crystal & space group & case & experimental value & functional & remark & result \\
\hline
Sn$_{4}$Ge$_{7}$Si & P3m1 & biaxial ε$_{∥}$ = -1.6%, (0001) plane & - & PET-OMAD-S (machine-learned potential) & - & V/N 25.7 Å³/atom \\
PbSnSTe & C2/m & uniaxial [010] strain of -1% & - & LDA & - & calculated bandgap energy 0.00 eV \\
NbReB & Fmmm & - & - & PBE & - & cell parameter a 4.844 angstrom; lattice parameter b 7.773 angstrom; c 8.002 angstrom; crystallographic density D$_{x}$ 12.78 g/cm3; average distance from each atom to its closest neighbor 2.389 angstrom \\
PbSi$_{5}$N$_{8}$ & R-3m & - & - & SevenNet-l3i5+D3(BJ) (machine-learned potential) & - & lowest optical-branch frequency at the BZ center (negative for an imaginary mode) 123.2 cm-1 \\
In2Al2O3S3 & R3 & at 15 GPa & - & PBE & - & volumetric change -11.77 % \\
Y$_{2}$InGaSe$_{6}$ & P-6m2 & pressurized to 2 GPa & - & HSE06 & - & calculated bandgap energy 0.43 eV \\
Ga3AlAs4 & P1 & Cm order with 42% unlike pairs & Ga0.75Al0.25As (alloy, F-43m): band gap 1.81 eV (film, 300 K, direct, reflectivity) & PBE+D3(BJ) & - & calculated bandgap energy 0.58 eV \\
tetragonal K4PtNiH4 & P4/mmm & -3% uniaxial strain along [110] & - & MACE-MPA-0+D3(BJ) (machine-learned potential) & - & lowest optical-branch frequency at the BZ center (negative for an imaginary mode) 31.74 cm-1 \\
W$_{3}$Cu & Cmmm & pressurized to 4.5 GPa & - & PBE+rVV10L & - & density of electronic states g(E) within roughly 0.2 eV on either side of the Fermi level 0.610 states/eV per atom; average electron speed at the Fermi level 5.106 10⁵ m/s \\
CoCu & Fd-3m & - & - & WC & - & net magnetization 0.79 Bohr magnetons per atom \\
ZnSn$_{3}$O$_{4}$ & I4mm & uniaxial ε_[001] = +2%, ε$_{⊥}$ = 0 & - & PBE+U+D3(BJ)-ATM & - & electron effective mass m* 0.38 mₑ \\
L12 TaCo$_{3}$ & - & biaxial ε$_{∥}$ = -1.5%, (111) plane & - & PBEsol & doubtful & strain energy per atom 10.22 meV/atom \\
InGaN2 & R-3m & - & In0.5Ga0.5N (alloy, wurtzite, P63mc): band gap 1.75 eV (film, 295 K, optical absorption) & PBEsol & - & calculated lowest direct bandgap 0.434 eV \\
LiPSe2 & C2/m & - & - & WC & - & V/N 20.3 Å³/atom \\
IrV$_{3}$O$_{8}$ & C2/m & - & - & MACE-MPA-0 (machine-learned potential) & without LO-TO splitting & highest Γ-point phonon frequency 651 cm-1 \\
InGa2AlO6 & R3 & +0.5% biaxial strain in the (0001) plane & - & PBE & - & cell parameter a 5.169 angstrom; c 13.60 angstrom; crystallographic density D$_{x}$ 5.970 g/cm3; average distance from each atom to its closest neighbor 1.958 angstrom; minimum distance from O to its nearest neighbors 1.917 angstrom; maximum distance from O to its first-shell neighbors 2.297 angstrom \\
BaPbTi$_{2}$O$_{6}$ & P4mm & lattice fixed to that of SrPbTi$_{2}$O$_{6}$ & - & r2SCAN & - & calculated lowest direct bandgap 2.285 eV \\
ordered Ge$_{1.5}$Si$_{1.5}$N$_{4}$ & Pm & shear strain of +4.5% between the [100] and [010] directions & - & PBEsol & - & average distance from each atom to its closest neighbor 1.763 angstrom; minimum distance from N to its nearest neighbors 1.732 angstrom; maximum distance from N to its first-shell neighbors 1.869 angstrom \\
AgTe & F-43m & - & - & PBEsol & doubtful: it includes the strain energy of another functional's geometry & total energy with respect to the Pnma structure 137.2 meV/atom \\
ZrPtS$_{4}$ & - & sheet & - & HSE06@PBE & - & calculated lowest direct bandgap 1.976 eV \\
SrCd & Pm-3m & - & volume 32.07 Å³/atom (diffraction) & PBE+D3(BJ) & - & V/N 32.0 Å³/atom \\
Al2InGaO6 & R3 & - & - & PBE0@PBE & - & calculated bandgap energy 5.21 eV \\
InBP2 & P3m1 & - & - & PBEsol & - & V/N 17.7 Å³/atom \\
arsenic (As) & Pm-3m & - & As (R-3m): volume 21.33 Å³/atom (78 K, diffraction) & LDA & - & V/N 19.1 Å³/atom \\